[r2SCAN+rVV10] Sc5SbTe4 [R-3m], (01-15) surface: surface energy = 0.9 J/m²
[r2SCAN+rVV10] SrMg2Ga2N4 [Cm]: heat of formation = -0.9 eV per atom
[strained cells' stresses (r2SCAN)] Al1 In1 O3 [No. 194]: longitudinal elastic constant supplied to AMSET = 339 GPa
[HSE06] GST124 [No. 160]: computed smallest direct gap = 0.43 eV
[Boltzmann equation in r2SCAN+U] Dy2 Mn1 O6 Tc1 [No. 14], temperature: 300 (remark: without scattering by spins): average lattice thermal conductivity at room temperature from the Boltzmann transport equation with r2SCAN+U = 2.83 W/mK, r2SCAN+U BTE phonon thermal conductivity κ_ph in the direction of poorest heat conduction at room temperature = 2.67 W/mK
[Boltzmann equation in the hybrid HSE06] Cd1 Hg3 Te4 [No. 215], temperature: 300: average phonon linewidth as a percentage of frequency at room temperature from a BTE calculation at the HSE06 level = 6.08 %
[r2SCAN+rVV10] La2 Si2 Sm1 [No. 127]: calculated density = 5.91 g/cm^3, energy relative to the most stable decomposition products = -3 meV per atom, total DOS at the Fermi energy = 0.58 per eV per atom
[r2SCAN's bands fitted to HSE06's (with spin-orbit coupling)] Se1 Te2 Zn3 [No. 9]: E_g used (HSE06+SOC) = 1.99 eV
[PBEsol] L21 ScNi2Al: modulus of elasticity in shear = 66 GPa, Young's modulus E = 171 GPa
[r2SCAN] TlV3O8 [P21/m]: bulk elastic modulus = 32 GPa
[PBEsol] B1 scandium monosulfide: ρ(300 K) = 25 μΩ-cm; vs experimental value: resistivity = 20 μΩ cm (300 K)
[r2SCAN+rVV10] (100)-oriented Cu1 Sc2 Se4 surface [No. 227], another cut: surface energy = 0.7 J/m²